Computed values

[DFT-r2SCAN] GaAl₃N₄ (gallium aluminum nitride) (Pmn2₁): computed electronic band gap = 4.19 eV [measured: Al0.75Ga0.25N (alloy, wurtzite, P63mc): band gap 5.25 eV (film, 300 K, deep-UV photoluminescence)]